First-principles data

Within r²SCAN+rVV10, CsKMnF2Cl4 (No. 119) is found to have a calculated band-gap energy of 1.22 eV. rutile RuO2 (+2% biaxial strain parallel to (110)) was studied in HISS, where its calculated band-gap energy equals 0.00 eV. In experiments on unstrained RuO2 (P42/mnm), the band gap is 0 eV (a metal, no gap). Sr2Ni2InSn5 (Amm2) was studied in HSEsol, where its calculated band-gap energy equals 0.00 eV. Hf2SnSSe5 (Cm) (+2% uniaxial strain along [010]) was studied in HSE06+D3(BJ), where its calculated band-gap energy equals 0.37 eV.